Computed values

crystal, symmetry, system, functional, remark, result, measured
Ba2RuAlO6, Fm-3m, "neutral Ba vacancy defect (VBa), calculated in a cell of 30 atoms", HSEsol, not the ground state, theoretical widest gap near the Fermi level 0.407 eV; theoretical gap between filled and empty levels 0.000 eV; net spin moment of the cell 6.998 μB; largest spin moment on one atom 2.007 μB, -
MgZn3Se4, I-42m, "Cd substituting for Zn (site 1 of 2), 1 in 12", r2SCAN meta-GGA, -, theoretical widest gap near the Fermi level 2.102 eV; theoretical gap between filled and empty levels 2.102 eV, -
zinc aluminate spinel, -, "Pt dopant on an Al site (PtAl), 1-in-8 replacement", DD-RSH-CAM, -, theoretical widest gap near the Fermi level 4.804 eV; theoretical gap between filled and empty levels 4.804 eV; net spin moment of the cell 1 μB; largest spin moment on one atom 0.612 μB, -
Sn2As2Te5, P-3m1, "P substituting for As, 25% P", SCAN0, doubtful, theoretical widest gap near the Fermi level 0.671 eV; theoretical gap between filled and empty levels 0.671 eV, -
Cs2Ag2TiS4, P42/mcm, "Zr dopant on a Ti site (ZrTi), 1-in-4 replacement", GW (G₀W₀@r²SCAN), -, theoretical widest gap near the Fermi level 3.121 eV; theoretical gap between filled and empty levels 3.121 eV, undoped Cs2Ag2TiS4 (P42/mcm): band gap 2.44 eV (optical absorption)
rhombohedral bismuth iron oxide, R3c, "Ta dopant on a Bi site (TaBi), 1-in-8 replacement", HISS, doubtful: the cell isn't fully relaxed, theoretical widest gap near the Fermi level 2.025 eV; theoretical gap between filled and empty levels 0.090 eV; net spin moment of the cell 2 μB; largest spin moment on one atom 4.129 μB, -
RbLiZnSe2, I-4m2, "neutral Zn vacancy defect (VZn), calculated in a cell of 25 atoms", r²SCANh, "doubtful: the moment doesn't fit the electron count, so bands are partly filled on this k-mesh", theoretical widest gap near the Fermi level 3.223 eV; theoretical gap between filled and empty levels 0.000 eV; net spin moment of the cell 0.752 μB; largest spin moment on one atom 0.081 μB, -
ordered Cd0.375Zn0.625S0.625Se0.375, Cm, "As dopant on a Se site (AsSe) (next to 2 Cd and 2 Zn), 1-in-6 replacement", HSE06 hybrid DFT, -, theoretical widest gap near the Fermi level 1.372 eV; theoretical gap between filled and empty levels 0.000 eV, -
In2Te5 (diindium pentatelluride), P1, "Mn dopant on an In site (MnIn) (site 2 of 2), 1-in-8 replacement", DD-RSH-CAM, -, theoretical widest gap near the Fermi level 0.715 eV; theoretical gap between filled and empty levels 0.316 eV; net spin moment of the cell 4 μB; largest spin moment on one atom 4.587 μB, -
CdI2-type silicon(IV) sulfide, -, "Nb dopant on a Si site (NbSi), 1-in-9 replacement", DD-r²SCANH, -, theoretical widest gap near the Fermi level 1.144 eV; theoretical gap between filled and empty levels 0.000 eV; net spin moment of the cell 1 μB; largest spin moment on one atom 0.615 μB, -
ordered Sn0.25Si0.25Ge0.5, P1, "neutral antisite Si on the Ge sublattice (SiGe) (site 6 of 8), calculated in a cell of 32 atoms", SCAN, -, theoretical widest gap near the Fermi level 0.253 eV; theoretical gap between filled and empty levels 0.253 eV, -
ZrSiO4 (zirconium(IV) silicate), I41/amd, -, r²SCAN+D3(BJ)-ATM, -, theoretical widest gap near the Fermi level 5.265 eV; theoretical gap between filled and empty levels 5.265 eV, "band gap 6.5 eV (body-centred tetragonal, approximate)"
scandium orthoaluminate perovskite, -, "Mn dopant on a Sc site (MnSc), 1-in-8 replacement", HSE06 hybrid DFT, doubtful, theoretical widest gap near the Fermi level 2.693 eV, -
SrTaNO2, I4cm, "C dopant on a N site (CN), 1-in-8 replacement", r²SCAN0, doubtful, theoretical widest gap near the Fermi level 2.175 eV, undoped SrTaNO2 (I4/mcm): band gap 2.1 eV
Na2SVO4F3, P-1, "neutral vanadium vacancy defect (Va_V) (site 1 of 2), calculated in a cell of 44 atoms", HISS, -, theoretical widest gap near the Fermi level 3.252 eV; theoretical gap between filled and empty levels 3.252 eV; net spin moment of the cell 3 μB; largest spin moment on one atom 0.842 μB, -
YSc4AlN6, C2/m, "neutral antisite Al on the Sc sublattice (AlSc) (site 2 of 2), calculated in a cell of 36 atoms", HSE06 hybrid DFT, "doubtful: the cells may differ in a second way, such as a distortion that only some of them made, so their differences needn't come from the stated change", theoretical widest gap near the Fermi level 1.451 eV; theoretical gap between filled and empty levels 1.451 eV, -